{"formula": "monoclinic Cd3HgS3Se", "sg": "Pm", "case": "under uniaxial strain of +3% in the [001] direction", "xc": "Stillinger-Weber (force field)", "strain energy [meV atom⁻¹]": 6.267, "uniaxial stress σ (positive in tension) [GPa]": 2.617}
{"formula": "ScInSi2O7", "sg": "C2", "xc": "MACE-MPA-0 (machine-learned potential)", "bulk modulus [GPa]": 150}
{"formula": "trigonal WMoS3Se", "sg": "P3m1", "case": "-1.2% equibiaxial strain in (0001)", "xc": "r²SCAN+D3(BJ)", "calculated bandgap [eV]": 1.03}
{"formula": "tetragonal MnFePtCo", "sg": "P4mm", "case": "+1.2% equibiaxial strain in (100)", "xc": "PET-OMat-S (machine-learned potential)", "strain energy [meV atom⁻¹]": 2.678, "average in-plane normal stress (+ tensile, − compressive) [GPa]": 2.664}
{"formula": "tetragonal Sr3CoFe2O6", "sg": "P4/mmm", "xc": "GGA-PBE", "spin polarization near the Fermi level [%]": -71.81, "largest on-site spin moment [Bohr magnetons]": 2.961}
{"formula": "GaBNP", "sg": "P3m1", "case": "at 2 GPa", "xc": "DFT-LDA", "calculated bandgap [eV]": 0.00}
{"formula": "hexagonal Ru6Ge2Si", "sg": "P-6", "case": "-0.5% equibiaxial strain in (0001)", "xc": "r²SCAN", "DOS within ~0.2 eV of EF [states/eV per atom]": 0.714}
{"formula": "Sn3Zn3As4", "sg": "P-42m", "xc": "WC", "remark": "doubtful", "DOS within ~0.2 eV of EF [states/eV per atom]": 0.255}
{"formula": "Ta2O5", "sg": "C2/m", "case": "started as C2/m", "xc": "HSE06@PBE", "calculated min. direct gap [eV]": 3.905, "expt.": "Ta2O5 (Amm2): band gap 4.0 eV (powder, diffuse reflectance)"}
{"formula": "VN", "sg": "P63/mmc", "case": "at 9 GPa", "xc": "GGA-PBE", "density of states at the Fermi level [states/eV per atom]": 0.480}
{"formula": "monoclinic GeSi2", "sg": "C2/m", "case": "+3% equibiaxial strain in (001)", "xc": "GGA-PBEsol", "d_max from Ge to its first coordination shell [Å]": 2.513, "strain along the (001) plane normal [%]": -1.851}
{"formula": "cubic TiPtAl2", "sg": "Fm-3m", "case": "at 4.5 GPa", "xc": "EAM (force field)", "volume per atom [A^3/atom]": 15.9}
{"formula": "tetragonal Fe5Pt2Ni3", "sg": "P4/mmm", "case": "+0.5% equibiaxial strain in (001)", "xc": "PET-OMat-S (machine-learned potential)", "volume per atom [A^3/atom]": 12.3}
{"formula": "trigonal Al3PAs2", "sg": "P3m1", "case": "lattice parameters set to Ga3PAs2 values", "xc": "PET-MAD-S 1.6 (machine-learned potential)", "Hill shear modulus [GPa]": 42.19, "VRH Young's modulus [GPa]": 106.3, "elastic stiffness constant C11 [GPa]": 138.7, "elastic stiffness constant C12 [GPa]": 45.68, "elastic stiffness constant C13 [GPa]": 36.75, "elastic stiffness constant C33 [GPa]": 148.6}
{"formula": "SiGe", "sg": "R-3m", "case": "+2% uniaxial strain along [11-20]", "xc": "GGA-PBE", "volume per atom [A^3/atom]": 22.4}
{"formula": "tetragonal Ta2B", "sg": "I4/mcm", "xc": "revTPSS", "DOS within ~0.2 eV of EF [states/eV per atom]": 0.463}
{"formula": "tetragonal NiAuSi4", "sg": "P4/mmm", "case": "at 1.5 GPa", "xc": "GGA-PBEsol", "volume per atom [A^3/atom]": 15.2}
{"formula": "monoclinic InGaAl2N4", "sg": "Cm", "xc": "HSE", "calculated min. direct gap [eV]": 2.959}
{"formula": "rhombohedral ScLaBiFeO6", "sg": "R3", "case": "under uniaxial strain of -0.75% in the [0001] direction", "xc": "SevenNet-l3i5 (machine-learned potential)", "remark": "not the ground state", "volume per atom [A^3/atom]": 13.2}
{"formula": "InS", "case": "sheet", "xc": "GGA-PBE", "E_vac − E_CBM [eV]": 4.66}
{"formula": "zinc-blende BP", "sg": "F-43m", "xc": "GGA-PBEsol", "calculated bandgap [eV]": 1.11, "expt.": "band gap 2.0 eV (300 K)"}
{"formula": "tetragonal InPS4", "sg": "I-4", "case": "under uniaxial strain of +1.5% in the [001] direction", "xc": "PBE0@PBE", "calculated min. direct gap [eV]": 4.274, "expt.": "unstrained InPS4 (I-4): band gap 3.44 eV"}
{"formula": "Hf3ZrO8", "sg": "P-42m", "case": "-2% uniaxial strain along [001]", "xc": "GGA-PBEsol", "calculated min. direct gap [eV]": 4.173}
{"formula": "trigonal SnPb2Se2Te", "sg": "P-3m1", "xc": "SevenNet-l3i5 (machine-learned potential)", "Hill shear modulus [GPa]": 21.60, "VRH Young's modulus [GPa]": 55.58, "elastic stiffness constant C11 [GPa]": 70.99, "elastic stiffness constant C12 [GPa]": 25.09, "elastic stiffness constant C13 [GPa]": 34.68, "elastic stiffness constant C33 [GPa]": 59.89}